Simulation summary

DFT (r2SCAN) run on NaSr3TaO6 in R-3c finished: calculated E_g^dir = 4.40 eV
hybrid DFT (HSE06) run on PtSi3P2 in P1 finished: calculated E_g^dir = 1.71 eV
r²SCAN+rVV10 run on Br6Na3Y in P21/c, #14 finished: calculated E_g^dir = 4.79 eV
hybrid DFT (HSE06) run on Cl4INa in P4/mbm, #127 finished: calculated E_g^dir = 3.34 eV
hybrid DFT (HSE06) run on CaO3Pb in Pnma, #62 finished: calculated E_g^dir = 1.71 eV, bandgap calculated with spin–orbit coupling (SOC) = 1.70 eV
hybrid DFT (HSE06) run on Cr2NiS4 in C2/m, #12 finished: calculated E_g^dir = 1.34 eV
hybrid DFT (HSE06) run on Li2PdS2 in Immm, #71 finished: calculated E_g^dir = 2.53 eV
hybrid DFT (HSE06) run on B3Na2O6Rb in Cc, #9 finished: calculated E_g^dir = 5.73 eV, D_calc = 2.67 g/cm³
hybrid DFT (HSE06) run on Au3Bi2Na2Rb in R-3m, #166 finished: calculated E_g^dir = 0.31 eV
hybrid DFT (HSE06) run on titanite-type AlCaO5Ta finished: calculated E_g^dir = 5.65 eV, bandgap calculated with spin–orbit coupling (SOC) = 5.54 eV
hybrid DFT (HSE06) run on AgNaO2 in Cmcm, #63 finished: calculated E_g^dir = 2.57 eV
hybrid DFT (HSE06) run on O4Pb3 in Pbam, #55 finished: calculated E_g^dir = 2.57 eV
hybrid DFT (HSE06) run on Rb2TlH3S3 in Cm finished: calculated E_g^dir = 3.13 eV, D_calc = 3.31 g/cm³
hybrid DFT (HSE06) run on K2TlF3 in I4/mmm finished: calculated E_g^dir = 4.01 eV
DFT (r2SCAN) run on N5NbTa2 in C2/m, #12 finished: calculated E_g^dir = 0.47 eV
r²SCAN+rVV10 run on BaBrMgSb in P-3m1, #164 finished: calculated E_g^dir = 2.19 eV
hybrid DFT (HSE06) run on F3MoO3Rb3 in R3, #146 finished: calculated E_g^dir = 5.57 eV
hybrid DFT (HSE06) run on Cl4Na2Pd in P4/mmm, #123 finished: calculated E_g^dir = 2.82 eV
hybrid DFT (HSE06) run on Cs2P2Si in Ibam, #72 finished: calculated E_g^dir = 2.36 eV
r²SCAN+rVV10 run on RbSb2Te4Tl in P2/m, #10 finished: calculated E_g^dir = 0.81 eV
hybrid DFT (HSE06) run on AuI4NaO12 in C2, #5 finished: calculated E_g^dir = 3.75 eV; vs experiment: AuI4NaO12 (P1): band gap 2.6 eV
hybrid DFT (HSE06) run on BaFFeO2 in P4/mmm, #123 finished: calculated E_g^dir = 2.90 eV
hybrid DFT (HSE06) run on CdRb2SnTe4 in I-42m, #121 finished: calculated E_g^dir = 1.83 eV
hybrid DFT (HSE06) run on BBrSe in Cc, #9 finished: calculated E_g^dir = 2.84 eV